Simulation summary

MnCo5Ga2(100) surface [I4/mmm], d_slab = 6.0 Å by DFT-PBEsol => electronic density of states near the Fermi level (within about 0.2 eV) 1.001 states/eV per atom, spin polarization near the Fermi level -34.56 %, maximum spin magnetic moment on a single atom 3.215 μ_B
HfZrTi2Si8 [Pmm2], Nb atom occupying a Zr lattice site, 1/4 substitution by DFT-r2SCAN => electronic density of states near the Fermi level (within about 0.4 eV) 0.277 states/eV per atom
KSrRhH6 [F-43m], Ir substituting for Rh, 1 in 8 by SevenNet-l3i5 (machine-learned potential) => substitution energy -0.50 eV
TaSnSe4 [C2/m] by HSE06+D3(BJ) => electronic density of states near the Fermi level (within about 0.2 eV) 0.341 states/eV per atom
Sr2SeBr2, sheet by TASK => electron affinity χ 1.96 eV
MgHg3Zn2Te6 [P3m1], neutral vacancy on the Zn sublattice (site 1 of 2), 36-atom supercell, elemental reference states by DFT-r2SCAN (remark: doubtful: it includes the strain energy of another functional's geometry) => formation energy 2.50 eV
sillimanite (Al2SiO5) [Pnma], Ag substituting for Al (4-fold site), 1 in 16 by DFT-HSE06 => calculated widest DOS gap near the Fermi level EF 4.913 eV, calculated gap between the highest occupied and lowest unoccupied levels 1.890 eV; vs experimental value: undoped Al2SiO5 (Pnma): band gap = 9.1 eV (single crystal, XPS valence edge plus core-level electron energy loss onset)
HfW2TiSi4 [Pm], Ga atom occupying a Si lattice site (site 1 of 4), 1/16 substitution by DFT-r2SCAN => electronic density of states near the Fermi level (within about 0.4 eV) 0.461 states/eV per atom
Sc4RhPd2In [R-3m], Zn atom occupying a Pd lattice site, 1/8 substitution by HISS => electronic density of states near the Fermi level (within about 0.4 eV) 0.423 states/eV per atom
Zn3Al(11-20) surface [R-3m], d_slab = 4.2 Å by DFT (LDA) => electronic density of states near the Fermi level (within about 0.2 eV) 0.349 states/eV per atom
TiFeAl2 [F-43m] by MACE-MPA-0+D3(BJ) (machine-learned potential) => volume 13.3 Å^3/atom
NbMo4 [I4/m] by PBEsol+DMFT => calculated Eg 0.00 eV